Simulation summary

CsYHgF6 (P312) (uniaxial strain ∥ [0001]: +1%) was studied in DFT (r2SCAN) (remark: without LO-TO splitting), where its highest phonon wavenumber at q = 0 (without LO–TO splitting) equals 445 1/cm.
Within DFT (r2SCAN), CuTlTe2 (I-42d) (-1.5% biaxial strain in the (001) plane, other dimensions held) (remark: without LO-TO splitting) is found to have a highest phonon wavenumber at q = 0 (without LO–TO splitting) of 182 1/cm.
Within DFT (PBEsol), ordered Ta1.5Nb0.5W3Ni (Immm) (in the Ta3W6NbMo2 lattice) (remark: without LO-TO splitting) is found to have a highest phonon wavenumber at q = 0 (without LO–TO splitting) of 234 1/cm.
Within PET-OMAD-S (machine-learned potential), ZnSiO3 (R32) (remark: without LO-TO splitting) is found to have a highest phonon wavenumber at q = 0 (without LO–TO splitting) of 793 1/cm.
ordered Zn0.5Hg0.5PbS2 (P-42m) (in the ZnCd2HgS4 lattice) was studied in DFT (PBEsol) (remark: without LO-TO splitting), where its highest phonon wavenumber at q = 0 (without LO–TO splitting) equals 372 1/cm.
VNb (Fd-3m) was studied in BEEF-vdW (remark: without LO-TO splitting), where its highest phonon wavenumber at q = 0 (without LO–TO splitting) equals 234 1/cm.
Within DFT (r2SCAN), Fe3CuNi2Ge2 (Fmmm) (remark: doubtful; without LO-TO splitting) is found to have a highest phonon wavenumber at q = 0 (without LO–TO splitting) of 293 1/cm.
ZnRuAs (P4/nmm) was studied in DFT (PBEsol) (remark: without LO-TO splitting), where its highest phonon wavenumber at q = 0 (without LO–TO splitting) equals 286 1/cm.
Within DFT (PBEsol), ordered PbHf0.5Zr0.5O3 (Imm2) (remark: without LO-TO splitting) is found to have a highest phonon wavenumber at q = 0 (without LO–TO splitting) of 796 1/cm.
cubic perovskite BaFeO3 (at p = 1.5 GPa) was studied in hybrid DFT (HSE06) (remark: without LO-TO splitting), where its highest phonon wavenumber at q = 0 (without LO–TO splitting) equals 455 1/cm.
Zn5S2Se2Te (R3m) was studied in DFT (r2SCAN) (remark: without LO-TO splitting), where its highest phonon wavenumber at q = 0 (without LO–TO splitting) equals 330 1/cm.
Within DFT (PBEsol), Sc3Rh3Ge2Si (P-62m) (remark: without LO-TO splitting) is found to have a highest phonon wavenumber at q = 0 (without LO–TO splitting) of 374 1/cm.
HfSn4S6Se4 (P3m1) ((0001)-plane biaxial strain: -1.5%) was studied in r²SCAN+D3(BJ) (remark: without LO-TO splitting), where its highest phonon wavenumber at q = 0 (without LO–TO splitting) equals 363 1/cm.
Within PET-OMat-S (machine-learned potential), LiInS2 (P3m1) (remark: without LO-TO splitting) is found to have a highest phonon wavenumber at q = 0 (without LO–TO splitting) of 360 1/cm. Experimentally, LiInS2 (Pna21) has a highest zone-centre phonon of 400 cm⁻¹ (at room temperature, by infrared reflectivity, on a single crystal).
CdSnPAs (I212121) (+2% biaxial strain in the (100) plane) was studied in PET-OMAD-S (machine-learned potential) (remark: without LO-TO splitting), where its highest phonon wavenumber at q = 0 (without LO–TO splitting) equals 311 1/cm.
Within DFT (r2SCAN), YInGe2O7 (C2) (ε_biax = +2% in the (001) plane, all other strains zero) (remark: without LO-TO splitting) is found to have a highest phonon wavenumber at q = 0 (without LO–TO splitting) of 892 1/cm.
Within r²SCAN+D4, SrP2O6 (P-31m) (remark: without LO-TO splitting) is found to have a highest phonon wavenumber at q = 0 (without LO–TO splitting) of 921 1/cm.
Al6P2AsSb3 (P3m1) ((11-20)-plane biaxial strain: -3%) was studied in DFT (PBEsol) (remark: without LO-TO splitting), where its highest phonon wavenumber at q = 0 (without LO–TO splitting) equals 438 1/cm.
Within DFT (r2SCAN), W5Ag (Cmmm) ((001)-plane biaxial strain: -1%) (remark: without LO-TO splitting) is found to have a highest phonon wavenumber at q = 0 (without LO–TO splitting) of 206 1/cm.
Within DFT (PBEsol), 4H-ZnS (uniaxial strain ∥ [0001]: +0.8%) (remark: without LO-TO splitting) is found to have a highest phonon wavenumber at q = 0 (without LO–TO splitting) of 335 1/cm. When unstrained ZnS (F-43m) is measured, the highest zone-centre phonon is 276.9 cm⁻¹ (inelastic neutron scattering at room temperature).
Within DFT (PBEsol), CdSiAs2 (P-4m2) (remark: without LO-TO splitting) is found to have a highest phonon wavenumber at q = 0 (without LO–TO splitting) of 407 1/cm.
Within DFT (r2SCAN), KLiSnS2 (C2/m) (at p = 3 GPa) (remark: without LO-TO splitting) is found to have a highest phonon wavenumber at q = 0 (without LO–TO splitting) of 494 1/cm.
Within PET-OMat-S (machine-learned potential), CePdSb (P63/mmc) (remark: without LO-TO splitting) is found to have a highest phonon wavenumber at q = 0 (without LO–TO splitting) of 187 1/cm.
Within DFT (r2SCAN), ScRhPd2 (P4/mmm) (remark: without LO-TO splitting) is found to have a highest phonon wavenumber at q = 0 (without LO–TO splitting) of 225 1/cm.